Computed values

| formula | symmetry | system | functional | result | expt. |
|---|---|---|---|---|---|
| NbN | Fm-3m | on the lattice of ZrN | MACE-MPA-0 (machine-learned potential) | modulus of rigidity (Hill average) 41.99 GPa; modulus of elasticity (Hill average) 115.5 GPa; single-crystal elastic constant C11 298.3 GPa; single-crystal elastic constant C12 83.27 GPa; single-crystal elastic constant C44 19.64 GPa; Poisson's ratio νH in the Hill approximation 0.376 | unstrained NbN (Fm-3m): shear modulus 165 GPa (Voigt average of elastic constants measured by neutron scattering), C11 608 GPa (295 K, neutron scattering), C12 134 GPa (295 K, neutron scattering), C44 117 GPa (295 K, neutron scattering), Poisson's ratio 0.26 (sound velocity); unstrained NbN (cubic, Fm-3m): Young's modulus 360 GPa (298 K) |
| Ca4ZrO6 | R-3c | - | SevenNet-l3i5 (machine-learned potential) | modulus of rigidity (Hill average) 38.67 GPa; modulus of elasticity (Hill average) 100.8 GPa; single-crystal elastic constant C11 118.2 GPa; single-crystal elastic constant C12 68.34 GPa; single-crystal elastic constant C13 44.26 GPa; single-crystal elastic constant C33 238.5 GPa | - |